DFT results

compound  space group  system  theory  calculated band gap [eV]  experiment
B2 InTe  -  1.5 GPa  mBEEF  0.0  InTe (I4/mcm) at ambient pressure: band gap = 0.22 eV (polycrystal, optical absorption)
AuNi₂Sn₄  R-3m  -  r2SCAN+rVV10  0.0  -